{"formula": "TlYSe₂", "sg": "R3̄m", "xc": "HSE06@PBE", "calculated minimum direct band gap [eV]": 2.542}
{"formula": "ZnTe", "sg": "F-43m", "case": "+1% biaxial strain in the (111) plane, other dimensions held", "xc": "RPBE", "E_strain [meV atom⁻¹]": 1.749, "half-trace of the in-plane stress tensor (compression negative) [GPa]": 0.890}
{"formula": "β-cristobalite SiO₂", "sg": "I4̄2d", "case": "at 2 GPa", "measured": "SiO2 (P3221) at ambient pressure: volume 13.03 Å³/atom (diffraction)", "xc": "r²SCAN", "atomic volume [Å³/atom]": 14}
{"formula": "2H-SiC", "sg": "P6₃mc", "measured": "a = 3.082, c = 5.039 Å (α, hexagonal), density 3.2 g/cm³ (2H wurtzite, single crystal, X-ray density, X-ray diffraction)", "xc": "GGA-PBEsol", "a [Å]": 3.075, "lattice parameter c [Å]": 5.047, "crystal density [g/cm3]": 3.221, "mean nearest-neighbour (NN) spacing [Å]": 1.883, "shortest center-to-vertex distance in the C coordination polyhedron [Å]": 1.883, "maximum distance from C to its first-shell neighbors [Å]": 1.897}
{"formula": "Mg₄H₅F₃", "sg": "Imm2", "xc": "GLLB-SC", "conduction-band effective mass [mₑ]": 0.62}
{"formula": "LiBGeO₄", "sg": "I4̄", "xc": "GGA-PBEsol", "minimum optical phonon frequency ω_min at the Γ point (imaginary modes negative) [1/cm]": 230.9, "κ_l,avg (300 K) [W/m·K]": 19.42, "phonon thermal conductivity perpendicular to the c-axis at 300 K [W/m·K]": 19.66, "κ_L,c(300 K) [W/m·K]": 18.92, "average lattice thermal conductivity of the isotopically pure crystal at 300 K [W/m·K]": 20.18}
{"formula": "rhombohedral Sb", "sg": "R-3m", "case": "+2% biaxial strain in the (0001) plane, other dimensions held", "xc": "GGA-PBE", "remark": "doubtful: the k-mesh, or the interpolation on it, may be too coarse", "N(E) within ~0.2 eV of E_F [states/eV per atom]": 0.059}
{"formula": "Hf2TaC2N", "sg": "P3m1", "xc": "PET-OMAD-S (machine-learned potential)", "shear modulus (VRH average) [GPa]": 166.0, "E_Hill [GPa]": 410.9, "elastic stiffness c11 [GPa]": 474.4, "elastic stiffness c12 [GPa]": 139.5, "elastic stiffness c13 [GPa]": 171.3, "elastic stiffness c33 [GPa]": 433.5}